Simulation summary

crystal, symmetry, system, method, remark, result, expt.
VNbCSi, R3m, -, PET-MAD-S 1.6 (machine-learned potential), -, ΔEf -0.5 eV/atom, -
ZrTa6C7, R-3m, -, GGA-PBEsol, -, density of states within about 0.4 eV of the Fermi energy 0.295 states/eV per atom, -
ordered PbS0.5Se0.5, R-3m, +1% isotropic strain within the (0001) plane, PW91, -, strain energy 1.244 meV per atom; average in-plane stress (tensile positive) 0.725 GPa, -
ZrWSiN, R3m, P = 15 GPa, DFT-LDA, -, atomic volume 13 Å3/atom, -
ideal beta-cristobalite SiO2, -, -, GLLB-SC, -, electron effective mass m* 0.63 m_0, "SiO2 (amorphous): electron mass 0.5 m_e (film, tunnelling effective mass, thermally grown thin oxide, Fowler-Nordheim tunnelling)"
NaNbN2, R-3m, +2% strain applied along the [1-100] axis, GGA-PBE, -, calculated electronic band gap 1.0 eV, -
fluorite-type CoSi2, Fm-3m, -1.2% uniaxial strain along [111], GFN1-xTB (tight binding), without LO-TO splitting, maximum zone-center phonon frequency (no LO-TO splitting) 343 cm-1, -
Pb2HfZrO6, P4/mmm, P = 6 GPa, GGA-PBEsol, without LO-TO splitting, maximum zone-center phonon frequency (no LO-TO splitting) 808 cm-1, -
InBN2, P3m1, P = 6 GPa, GGA-PBE, -, atomic volume 10 Å3/atom, -
LaZn3PAs2, P-6m2, -, PET-MAD-S 1.6 (machine-learned potential), -, ΔEf -0.5 eV/atom, -
LaYSc2O6, P4/mmm, -, GGA-PBEsol, -, electron effective mass m* 0.58 m_0, -
half-Heusler YNiBi, F-43m, -1.5% biaxial strain in the (001) plane, revPBE, -, atomic volume 22 Å3/atom, -
SrMnO3, Pm-3m, on the lattice of SrVO3, DFT-LDA, doubtful, density of states within about 0.2 eV of the Fermi energy 0.385 states/eV per atom; near-EF spin polarization 87.54 %, -
Hf5ZrCN5, Cm, -, r²SCAN+rVV10, -, density of states within about 0.4 eV of the Fermi energy 0.273 states/eV per atom, -
Ni2GeSi, Pmc21, +4.5% shear strain between [010] and [001], LAK, -, density of states within about 0.2 eV of the Fermi energy 0.286 states/eV per atom, -
NiAgCu2, R-3m, -, rSCAN, -, density of states within about 0.2 eV of the Fermi energy 0.478 states/eV per atom; mean magnitude of the group velocity on the Fermi surface 6.115 10⁵ m/s; near-EF spin polarization -26.45 %; maximum atom-resolved spin moment 0.337 Bohr magnetons, -
Ga2AlN3, P63mc, +2.25% shear strain between [0001] and [11-20], GGA-PBEsol, -, total (electronic + ionic) dielectric constant 10, -
MgHg2N2, P-3m1, -, PET-OMAD-S (machine-learned potential), -, elastic stiffness coefficient c44 53.34 GPa; νH 0.333; longitudinal acoustic velocity (polycrystalline average) 3.939 km/s; transverse sound velocity vt of the polycrystalline aggregate 1.970 km/s; Debye temperature (elastic) 273.7 K, -
wurtzite InSb, P63mc, +3.6% uniaxial strain along [11-20], PET-OMat-S (machine-learned potential), -, atomic volume 37 Å3/atom, unstrained InSb (F-43m): volume 33.85 Å³/atom (diffraction)
YGaSn, P-62m, -, PET-OMAD-S (machine-learned potential), -, Hill shear modulus 19.77 GPa; Hill-averaged Young's modulus 53.73 GPa; elastic stiffness coefficient c11 84.27 GPa; elastic stiffness coefficient c12 61.38 GPa; elastic stiffness coefficient c13 47.55 GPa; elastic stiffness coefficient c33 88.83 GPa, -
anti-CdCl2-type Cs2O, -, +2.4% isotropic strain within the (0001) plane, r²SCAN, -, total (electronic + ionic) dielectric constant 11, -
Ba2TiSnO6, Fm-3m, -, HSE, -, calculated electronic band gap 4.6 eV, -
theta-TaN, P-6m2, +1.6% uniaxial strain along [1-100], r²SCAN+SOC, -, density of states within about 0.2 eV of the Fermi energy 0.017 states/eV per atom, -
Ba2HfTiO6, Fm-3m, -, GGA-PBEsol, "doubtful: the cells may differ in a second way, such as a distortion that only some of them made, so their differences needn't come from the stated change", atomic volume 14 Å3/atom, -
CaZnO2, P-6m2, -, r²SCAN, -, atomic volume 14 Å3/atom, -
Cd3Se2Te, Cmc21, -1.2% uniaxial strain along [100], PET-OMAD-S+D3(BJ) (machine-learned potential), without LO-TO splitting, maximum zone-center phonon frequency (no LO-TO splitting) 202 cm-1, -
InSe, -, "sheet, +1.5% biaxial strain in its plane", PBE+D3(BJ)+SOC, -, electron effective mass m* 0.17 m_0, -
SnCd3Se2Te2, Pm, in the SnGe3Se2Te2 lattice, rev-vdW-DF2, -, avg. NN distance rNN 2.837 Å; avg. NN distance at the Cd site (3 neighbors) 2.903 Å, -
WS3, Pm-3m, -, WC, -, density of states within about 0.2 eV of the Fermi energy 0.645 states/eV per atom; mean magnitude of the group velocity on the Fermi surface 5.260 10⁵ m/s, -
Sr2BiNbO6, I4/m, in the Ba2BiNbO6 lattice, r²SCAN, -, avg. NN distance rNN 2.179 Å; avg. NN distance at the Sr site (8 neighbors) 2.849 Å, -
In, Fm-3m, -, r²SCAN, -, density of states within about 0.2 eV of the Fermi energy 0.434 states/eV per atom; mean magnitude of the group velocity on the Fermi surface 15.21 10⁵ m/s; elastic stiffness coefficient c11 43.31 GPa; elastic stiffness coefficient c12 44.04 GPa; elastic stiffness coefficient c44 7.13 GPa, -
PdS2, P-3m1, -, SCAN, -, density of states within about 0.2 eV of the Fermi energy 0.261 states/eV per atom, -